When Pt8NiPd (P4/m) is calculated with PBEsol (remark: without LO-TO splitting), the top zone-centre optical mode is 206 cm⁻¹.
When kesterite CuAgZnSnS4 is calculated with HSE06, the computed lowest direct bandgap is 1.143 eV. Experimentally, CuAgZnSnS4 (I-4) has a band gap of 1.57 eV (film, reflectance).